Calculated properties

With HSE, we obtain for LiAgHgI4 (I-4) a theoretical energy gap of 2.64 eV.
With HSE06+D3, we obtain for Sb₂TeS₂ (R3m, rhombohedral) a theoretical energy gap of 0.83 eV.
With HSE, we obtain for Y5AgTe4 (I4/m) a theoretical energy gap of 0.00 eV.
With HSE, we obtain for BaCrTeO₆ (C2, monoclinic) a theoretical energy gap of 2.89 eV.
Calculations on SrCa₃La₂Sb₂O₁₂ (P1, triclinic) with r²SCANh yield a theoretical energy gap of 5.66 eV.
With GW (G0W0 from r²SCAN), we obtain for MgHg₂Se₃ (Imm2, orthorhombic) (start: r²SCAN) a theoretical energy gap of 1.09 eV.
Calculations on La₃Si₆N₁₁ (P4bm, tetragonal) with HSE yield a theoretical energy gap of 4.35 eV.
With HSE, we obtain for Pr₃ScO₆ (R-3, rhombohedral) (remark: 4f levels left out) a theoretical energy gap of 5.71 eV.
Measurements on AgInSe2 (I-42d) find a band gap of 1.24 eV (chalcopyrite). Calculations on tetragonal AgInSe₂ with HSE yield a theoretical energy gap of 0.96 eV.
With r²SCAN, we obtain for Zr6Tc5Au (P-3m1) a theoretical energy gap of 0.00 eV.
Calculations on MgGa₂GeN₄ (I-42m, tetragonal) with HSE yield a theoretical energy gap of 3.45 eV.
Calculations on Y₅Sc₄GaGe₃ (Cm, monoclinic) with r²SCAN yield a theoretical energy gap of 0.00 eV.
Calculations on Sm₂O₂S (P-3m1, trigonal) with TASK (remark: 4f levels left out) yield a theoretical energy gap of 4.29 eV.
With G0W0 with spin-orbit coupling, we obtain for calcite-type LuBO₃ a theoretical energy gap of 7.93 eV.
Calculations on YSb3Te6 (R3m) with HSE yield a theoretical energy gap of 0.69 eV.
Calculations on C₅N₆ (P3₂21, trigonal) with DD-RSH-CAM yield a theoretical energy gap of 5.23 eV.
Calculations on CuAl3As2Se2 (P-4m2) with DD-RSH-CAM with spin-orbit coupling yield a theoretical energy gap of 2.36 eV.
With HSE, we obtain for Sc2UO6 (P42/mnm) a theoretical energy gap of 3.91 eV.
With r²SCANh, we obtain for Dy2SnS5 (Pbam) (remark: 4f levels left out) a theoretical energy gap of 1.05 eV.
Calculations on Cd₃SiO₅ (P4/nmm, tetragonal) with HSE yield a theoretical energy gap of 2.52 eV.
With evGW0, we obtain for larnite (Ca₂SiO₄) a theoretical energy gap of 8.22 eV.
Measurements on SnSe (orthorhombic Pnma layered) find a band gap of 0.83 eV (295 K, near-infrared absorption spectroscopy). Calculations on SnSe (R3m, rhombohedral) with HSE yield a theoretical energy gap of 0.19 eV.
With HSE, we obtain for Tb₂(CN₂)NBr (Cmmm, orthorhombic) (remark: 4f levels left out) a theoretical energy gap of 2.73 eV.
Calculations on BaTiNb₄O₁₃ (Cmcm, orthorhombic) with r²SCANh yield a theoretical energy gap of 3.46 eV.
Calculations on Ag₂S₃ (Fdd2, orthorhombic) with HSE yield a theoretical energy gap of 1.96 eV.
With HSE, we obtain for melilite-type Na₂ZnV₂O₇ a theoretical energy gap of 4.89 eV.
With DD-RSH-CAM with spin-orbit coupling, we obtain for Zr₂(PO₄)₂(SeO₄) (Pc, monoclinic) a theoretical energy gap of 8.06 eV.
With HSE, we obtain for Cs₂SiAs₂ (Ibam, orthorhombic) a theoretical energy gap of 1.78 eV.
Experiment gives Ag2SO3 (P21/c) an optical gap of 3.31 eV (powder, UV-vis diffuse reflectance). With r²SCAN, we obtain for Ag₂SO₃ (P2₁/c, monoclinic) a theoretical energy gap of 2.54 eV.
With HSE, we obtain for tetragonal Gd₂Mo₃O₁₂ a theoretical energy gap of 5.09 eV.
With DD-r²SCANH with spin-orbit coupling, we obtain for LaHCl₂ (P6₃/mmc, hexagonal) a theoretical energy gap of 6.93 eV.
With r²SCANh, we obtain for TiTaSbO₆ (Cc, monoclinic) a theoretical energy gap of 3.55 eV.